DFT results

## 3R-MoS₂
GFN1-xTB (tight binding) results
remark: doubtful: it relaxed to a cell whose proportions differ from the given one's by over 8%
volume: 17.8 Å³/atom
observed: volume 17.61 Å³/atom (diffraction)

## Mg₂Hg₂Se₃Te (space group Pm, no. 6)
MACE-MPA-0 (machine-learned potential) results
volume: 30.6 Å³/atom